Calculated properties

formula, symmetry, case, experimental value, method, remark, result
tetragonal Ag3NdAs, "P4/nmm, No. 129", -, -, r2SCAN meta-GGA, -, volume per atom 20.9 Å3/atom
orthorhombic Ag5Sc6, "Immm, No. 71", (015) surface, -, r2SCAN meta-GGA, -, vacuum work function 3.19 eV
rhombohedral CuTlO, "R-3c, No. 167", temperature: 300, -, "Boltzmann equation in PET-MAD, on a structure that the potential relaxed and DFT didn't", -, "mean relative phonon linewidth at 300 K (BTE, machine-learning potential) 22.00 %"
tetragonal In3Ag3Mg8, "P4/mmm, No. 123", -, -, DFT (PBEsol), -, calculated bandgap energy 0.00 eV
TiV2O6, Amm2, -, -, HSEsol, -, calculated bandgap energy 2.11 eV
ZrN, P63/mmc, "wavelength: 633, thickness: 10", "ZrN (Fm-3m): plasma energy 7.66 eV (film, 295 K, Drude-Lorentz fit to published optical spectra)", "PBEsol, from the optical spectrum", -, "ωp,intra 5.20 eV"
trigonal VAuCu2Se4, "P31, No. 144", -, -, r2SCAN meta-GGA, -, heat of formation -0.48 eV atom⁻¹
SnOF2, C2/c, -, -, HSE06 hybrid DFT, -, calculated bandgap energy 3.65 eV
MgZnBr4, P21/c, (011) surface, -, r2SCAN meta-GGA, -, surface formation energy 0.07 J/m^2
cubic Sc2Lu2C3, "I213, No. 199", "temperature: 600, bands: hse06, carriers: holes, doping: 19", -, strained cells' stresses (r2SCAN), -, longitudinal modulus used as AMSET input 162 GPa
orthorhombic Cu3SeS2, "Imm2, No. 44", -, -, r2SCAN meta-GGA, -, mass density 5.10 g cm⁻³; energy relative to competing phases 17 meV atom⁻¹; cohesive energy Ec 3.60 eV atom⁻¹; Fermi-level density of states 0.81 per eV per atom
triclinic Nb10Ta5Ba2O32, "P1, No. 1", -, -, r2SCAN meta-GGA, -, K0 141 GPa
Mg2SeS, P-4m2, temperature: 450, -, r2SCAN meta-GGA, -, r2SCAN BTE lattice thermal conductivity along c at 450 K 11.08 W/mK
hexagonal Al3La4, "P6/mmm, No. 191", -, -, r2SCAN meta-GGA, -, volume per atom 27.8 Å3/atom
tetragonal Na4LiC2N7, "I4/mmm, No. 139", (100) surface, -, r2SCAN meta-GGA, -, surface formation energy 0.61 J/m^2
tetragonal V2MgK2O7, "P-421m, No. 113", temperature: 300, -, "Boltzmann equation in PET-MAD, on a structure that the potential relaxed and DFT didn't", -, "mean lattice thermal conductivity κL at 300 K (BTE, machine learning potential) 1.03 W/mK; lattice thermal conductivity along the most conductive direction at 300 K from the Boltzmann transport equation with a machine-learned potential 1.26 W/mK; lowest directional lattice thermal conductivity at 300 K from the Boltzmann transport equation with a machine-learning interatomic potential 0.56 W/mK; anisotropy factor κ_lat(max)/κ_lat(min) at T = 300 K from the BTE with MLIP force constants 2.26; mean phonon thermal conductivity κph at 300 K for isotopically pure material (Boltzmann transport, machine-learned force field) 1.03 W/mK; mean relative phonon linewidth at 300 K (BTE, machine-learning potential) 7.29 %"
wurtzite AlN, P63mc, -, -, "r2SCAN, for one domain at 0 K", -, magnitude of the longitudinal piezoelectric coefficient d33 along c 5.0 pC/N
rhombohedral RuCO3, "R-3c, No. 167", -, -, HSE06+D3, -, volume per atom 9.2 Å3/atom
rhombohedral Ti9Sc8ZnN18, "R3m, No. 160", -, -, r2SCAN meta-GGA, -, heat of formation -1.95 eV atom⁻¹
orthorhombic ordered NaCd0.5Zn0.5P, "Pmma, No. 51", temperature: 300, -, "Boltzmann equation in PET-MAD, on a structure that the potential relaxed and DFT didn't", -, "mean lattice thermal conductivity κL at 300 K (BTE, machine learning potential) 1.00 W/mK; lattice thermal conductivity along the most conductive direction at 300 K from the Boltzmann transport equation with a machine-learned potential 1.33 W/mK; lowest directional lattice thermal conductivity at 300 K from the Boltzmann transport equation with a machine-learning interatomic potential 0.54 W/mK; anisotropy factor κ_lat(max)/κ_lat(min) at T = 300 K from the BTE with MLIP force constants 2.47; mean phonon thermal conductivity κph at 300 K for isotopically pure material (Boltzmann transport, machine-learned force field) 1.01 W/mK; mean relative phonon linewidth at 300 K (BTE, machine-learning potential) 7.75 %"
tetragonal LaSr2O3, "I4/mmm, No. 139", -, -, DFT (PBEsol), -, heat of formation -2.82 eV atom⁻¹
rhombohedral ordered In1.5Al0.5S3, "R3, No. 146", -, -, HSE06 hybrid DFT, -, calculated bandgap energy 1.88 eV
Mg2Ta2V2O9, P-3c1, -, -, HSE06 hybrid DFT, -, calculated direct gap Eg^dir 2.48 eV; calculated fundamental gap including spin–orbit effects 2.39 eV
tetragonal ordered ZnSn0.5Ge0.5N2, "I-4, No. 82", -, -, r2SCANh, -, static k value 10.6
Mn2As, P4/nmm, -, -, r2SCAN meta-GGA, -, heat of formation -0.36 eV atom⁻¹
Sc3Zr2N4, R-3m, -, -, r2SCAN meta-GGA, -, magnetic moment per atom 0.00 μ_B/atom
PtTe2, P-3m1, -, density 10.16 g/cm³ (moncheite), rev-vdW-DF2, -, mass density 9.93 g cm⁻³; energy relative to competing phases -72 meV atom⁻¹; Fermi-level density of states 0.46 per eV per atom
orthorhombic SrCN2, "Pnnm, No. 58", -, -, HSEsol, without LO-TO splitting, highest-frequency Γ mode without LO–TO splitting 2074 cm^-1
monoclinic Sc2Mg2LiAsS4, "C2/m, No. 12", (001) surface, -, r2SCAN+rVV10, -, surface formation energy 0.78 J/m^2
rhombohedral Ti2BiAgO6, "R3, No. 146", -, -, HSE06 hybrid DFT, -, calculated direct gap Eg^dir 3.68 eV
monoclinic AgSr2LiB2S6, "P21/c, No. 14", temperature: 300, -, r2SCAN meta-GGA, -, "r2SCAN-BTE phonon thermal conductivity at 300 K, maximised over all directions 0.48 W/mK; isotopically pure average lattice thermal conductivity at 300 K (r2SCAN, BTE) 0.41 W/mK; τ_4ph⁻¹/τ_tot⁻¹ for heat-carrying modes (r2SCAN-BTE, T = 300 K) 23.8 %; phonon mean free path at which the normalized cumulative κL reaches 0.5 (BTE with r2SCAN, T = 300 K) 6.1 nm; lattice thermal conductivity along the a axis at 300 K from the Boltzmann transport equation with r2SCAN 0.33 W/mK; κL along b at 300 K (r2SCAN, phonon BTE) 0.48 W/mK"
KBa5Ru2H13O, P4/m, -, -, r2SCAN meta-GGA, -, magnetic moment per atom 0.00 μ_B/atom